Computed values

compound  symmetry  system  functional  remark  V/N [A^3/atom]  experimental value
ordered Hf0.5Ti0.5SeTe  Pm, no. 6  -  HSE06+D3(BJ)  -  24.1  -
BaRhGe3  I4mm  -  MS-B86bl  -  21.1  -
YScIn2N4  P4/mmm, no. 123  -  optB86b-vdW  -  13.0  -
V2MoCr  Fm-3m, no. 225  +0.75% [110] uniaxial strain  r2SCAN-L  -  13.4  -
Zr3In2Al  P4/mmm, no. 123  -  GGA-PBEsol  -  20.4  -
TaTi4C5  I4/m, no. 87  -  GFN1-xTB (tight binding)  -  9.3  -
Zr2CoSi2  C2/m, no. 12  +1.6% [010] uniaxial strain  r²SCAN  -  16.0  -
ordered Zn0.25Cd0.75ZrBi  I4mm, no. 107  -  r²SCAN  -  24.7  -
Ba2NiZn  R3m, no. 160  -  PET-OMat-S (machine-learned potential)  -  36.4  -
BeCdSn2Bi4  I-4  -  HSE  -  34.2  -
BN  P6_3/mmc, no. 194  optimized from the NiAs prototype  LDA  -  5.2  BN (F-43m): volume 5.91 Å³/atom (diffraction)
TiW3  P2/m, no. 10  -  MACE-MPA-0 (machine-learned potential)  -  16.0  -
Ba2CdWO6  I4/m, no. 87  -  LDA  -  14.0  -
ZnAl2Se4  P-42m, no. 111  -  LDA  -  23.0  ZnAl2Se4 (I-4): volume 23.58 Å³/atom (diffraction)
Ba2TiTaO6  Fm-3m, no. 225  -  HSE  -  13.1  -
Rb2Te  P4/nmm, no. 129  -  SG4  -  46.3  -
Co2Al2Ge  P-3m1  -  HSE  -  13.0  -
Sb3Te2  R-3m  -  r²SCAN  -  32.4  -
Zn6SeSTe4  I222  -0.8% biaxial strain in the (010) plane  Stillinger-Weber (force field)  doubtful: it relaxed to a cell whose proportions differ from the given one's by over 8%  24.5  -
MnNi2Pt9  P-3m1  -  r²SCAN  doubtful  14.6  -
Mg4Cu4As3P  I4mm  -  r²SCAN  -  16.0  -
ordered Mg0.5Hg0.5Se  I-42d, no. 122  -  TM  -  27.5  -
LaAgCuAl3  P-6m2, no. 187  -  GGA-PBEsol  -  18.4  -
CuAg2C3N3S3  Cm, no. 8  -  HSE12s  -  21.7  -